With DFT-PBEsol, we obtain for tripotassium hexachloromolybdate (space group #225) a lattice constant a of 10.58 Å, a density of 2.388 g/cm³ and a mean distance to the nearest neighbour of 2.725 Å. Calculations on lanthanum orthotantalate (space group #115) with MACE-MPA-0 (machine-learned potential) yield a volume of 12.6 Å³ per atom. In the lab, LaTaO4 (Cmc21) shows a volume of 13.63 Å³/atom (diffraction). With DFT-PBEsol, we obtain for GeSi6C (space group Pm) a lattice constant a of 6.054 Å, a lattice constant b of 3.625 Å, a lattice constant c of 6.383 Å, a density of 3.001 g/cm³, a mean distance to the nearest neighbour of 2.145 Å and a β of the conventional cell of 90.52 °. Calculations on zirconium titanate (space group #115) (at 3 GPa) with PET-MAD-S 1.6 (machine-learned potential) yield a lowest optical phonon at the zone centre (negative if imaginary) of -157.8 cm⁻¹. Calculations on WTeMo2O12 (space group I4mm) (+1% biaxial strain in the (001) plane) with DFT-PBE yield an energy relative to the unstrained cell of 4.147 meV/atom and a mean in-plane stress, positive in tension of 5.013 GPa. With PBE+D3, we obtain for gray elemental selenium (remark: doubtful: it relaxed to a cell whose proportions differ from the given one's by over 8%) a bulk modulus of 20 GPa. In experiments on it, the bulk modulus is 9.1 GPa (hexagonal, 298 K). With CHGNet 0.3.0 (machine-learned potential), we obtain for InGaP₂ (space group #156) (-1% uniaxial strain along [0001]) a volume of 23.1 Å³ per atom. Calculations on perovskite yttrium orthoscandate with DFT-PBE yield an energy relative to the P3m1 structure of -89.16 meV/atom. With DFT-PBE, we obtain for TaGe (space group F-43m) (remark: without LO-TO splitting) a top optical phonon of 234 cm⁻¹. Calculations on zinc-blende indium monobismuthide with PET-OMat-S (machine-learned potential) yield a volume of 40.4 Å³ per atom. In experiments on InBi (P4/nmm), the volume is 29.88 Å³/atom (diffraction). Calculations on Sr₄In₂PN (space group #38) (-1% uniaxial strain along [100]) with DFT-r2SCAN (remark: doubtful: the average over energy may be far from the value at the Fermi level itself, and can even change the other way) yield a density of states within about 0.2 eV of the Fermi level of 0.456 states/eV per atom. With DFT-r2SCAN, we obtain for Sc₃GaAl₂N₆ (space group #8) (on the lattice of Sc3InAl2N6) a mean distance to the nearest neighbour of 1.976 Å and a mean distance from the Ga site to its 4 nearest neighbours of 2.046 Å.